Calculated properties

With r²SCAN, we obtain for B3 beryllium telluride (-0.5% uniaxial strain parallel to [001]) an average volume per atom of 23 Å3/atom.
With DD-r²SCANH, we obtain for RbKBaSrBr6 in R3 (on the lattice of RbKBaSrI6) a theoretical smallest valence-to-conduction band gap at the same k-point of 7.445 eV.
With GGA-PBEsol, we obtain for rhombohedral C2LiLuO6 in #148 (ε = +2.4% along [0001], all other strain components zero) a static dielectric constant ε0 of 13.
With CAM-B3LYP, we obtain for tetragonal Ba2OTe in #129 (under +4.5% shear between [001] and [100]) a theoretical band gap of 5.4 eV. Experimentally, Ba2OTe (P4/nmm) has an optical gap of 2.93 eV (for light polarised perpendicular to c, at an unstated temperature, by optical absorption, on a thin flake of a single crystal).
With G0W0+BSE, we obtain for CsRbHCl in R3m an EB of the lowest-lying direct exciton of 1.243 eV, an energy of the lowest optically active exciton of 4.519 eV and a n at 589 nm including e–h interaction of 1.711.
With r²SCAN+D3(BJ)-ATM, we obtain for tetragonal HfO8SiZr2 in #111 (at the lattice parameters of HfZr2TiO8) a mean clamped-ion dielectric constant of 4.606, a long-wavelength index of refraction (isotropic average) of 2.146 and a double refraction (ne − no) of -0.009.
With GGA-PBEsol, we obtain for Ru2CuAl9 in P-3m1 an electron-phonon resistivity at 300 K of 24 μΩ·cm.
With GGA-PBEsol, we obtain for MgLaAgIn in F-43m an electronic DOS in a window of about ±0.2 eV centered on the Fermi energy of 0.435 states/eV per atom, a mean magnitude of the group velocity on the Fermi surface of 6.368 10⁵ m/s, a Hill-averaged shear modulus GH of 20.86 GPa, an E_VRH of 56.12 GPa, a C11 of 80.28 GPa and a C12 of 50.46 GPa.
With PET-MAD-S 1.6 (machine-learned potential), we obtain for rhombohedral Be3SeTe4Zn2 in #160 (-1.5% uniaxial strain parallel to [11-20]) a total energy per atom referenced to zero strain of 1.409 meV/atom and a σ_uniaxial (tensile > 0) of -1.293 GPa.
Calculations on orthorhombic HgF2 (mercury(II) fluoride) in #62 (+2% uniaxial strain parallel to [100]) with GGA-PBEsol yield a total energy per atom referenced to zero strain of 0.873 meV/atom and a σ_uniaxial (tensile > 0) of 1.044 GPa.
With AM05, we obtain for tetragonal BaP2Ru2 in #139 an electronic DOS in a window of about ±0.2 eV centered on the Fermi energy of 0.324 states/eV per atom.
Calculations on triclinic ordered Zn1.5Cd0.5As2O7 in #1 with GGA-PBEsol yield a compression modulus of 106 GPa.